With DFT (r2SCAN), we obtain for GeZn3O4 (P4/mmm) a near-Fermi-level density of states (DOS, window half-width ≈ 0.2 eV) of 0.056 states/eV per atom.
With SevenNet-0 (machine-learned potential), we obtain for ordered Mg0.5Zn0.5SnO3 (R3) an elastic stiffness coefficient c44 of 38.57 GPa, a ν (Hill average) of 0.340, a polycrystalline longitudinal sound velocity of 5.962 km/s, a shear sound speed (polycrystalline) of 2.932 km/s and a Debye temperature from elastic wave velocities of 430.2 K.
Calculations on ordered InAs0.5Sb0.5 (P-4m2) with DFT-PBE yield a lattice parameter a of 4.537 Å, a unit-cell parameter c of 6.413 Å, a crystallographic density Dx of 5.362 g cm⁻³, an average distance from each atom to its closest neighbor of 2.749 Å, a shortest bond length from As to its first coordination sphere of 2.719 Å and a longest As–X distance (X = first-shell neighbor) of 2.719 Å.
Calculations on Nb1 O8 Zr3 (Pmmm) with DFT (r2SCAN) yield a formation energy per atom of -3.4 eV/atom.
With DFT-PBEsol, we obtain for ordered Hf0.5Zr0.5O2 (Cmmm) an energy relative to the P21 phase of 65.10 meV/atom.
Calculations on Ca1 F4 Mg1 (P4/mmm) with DFT-PBE yield an atomic volume of 12 Å³/atom.
Calculations on ordered Zr0.5Hf0.5Cu (Pmma) with PET-OMat-S (machine-learned potential) (remark: without LO-TO splitting) yield a top zone-centre optical mode of 225 cm^-1.
With DFT (r2SCAN), we obtain for magnesium tin nitride (MgSnN2) (R3m) (remark: doubtful: the gap is so narrow that the bands may be crossed or inverted) a calculated min. direct gap of 0.035 eV. In experiments on MgSnN2 (alloy, Fm-3m), the band gap is 2.3 eV.
Calculations on ordered Sc0.5In0.5N (P4/mmm) with RPBE+SOC (remark: doubtful: the gap is so narrow that the bands may be inverted) yield an electron band mass of 0.08 m0.
With MACE-MPA-0 (machine-learned potential), we obtain for H4 Pt1 Rb2 (I4/mmm) an elastic stiffness coefficient c44 of 7.99 GPa, a ν (Hill average) of 0.328, a polycrystalline longitudinal sound velocity of 2.693 km/s, a shear sound speed (polycrystalline) of 1.364 km/s and a Debye temperature from elastic wave velocities of 164.9 K.
With DFT-PBEsol, we obtain for C54 titanium disilicide a lattice parameter a of 4.757 Å, a length of lattice vector b of 8.169 Å, a unit-cell parameter c of 8.510 Å, a crystallographic density Dx of 4.179 g cm⁻³, an average distance from each atom to its closest neighbor of 2.524 Å and a shortest bond length from Si to its first coordination sphere of 2.517 Å. Experimentally, it has a = 4.8, b = 8.268, c = 8.552 Å (diffraction, on the paper's own axes) and a density of 4.15 g/cm³ (orthorhombic, theoretical density).
With mBJ, we obtain for ordered Cs0.5Rb0.5CdF3 (Fm-3m) (-1% uniaxial strain along [111]) an electron band mass of 0.55 m0.
Calculations on Hg3 Pb2 S5 (I-4m2) (-1% biaxial strain in the (001) plane) with DFT-PBEsol yield an atomic volume of 29 Å³/atom.
With DFT-PBEsol, we obtain for W2TaGeSi5 (Cm) a near-Fermi-level density of states (DOS, window half-width ≈ 0.2 eV) of 0.257 states/eV per atom.
With DFT-PBEsol, we obtain for Ba2SrSi6N2O12 (P3) (at 12 GPa) an atomic volume of 12 Å³/atom.
With r2SCAN+rVV10, we obtain for MgZn5O6 (C222) (+3% uniaxial strain along [001], other dimensions held) a calculated energy band gap of 1.4 eV.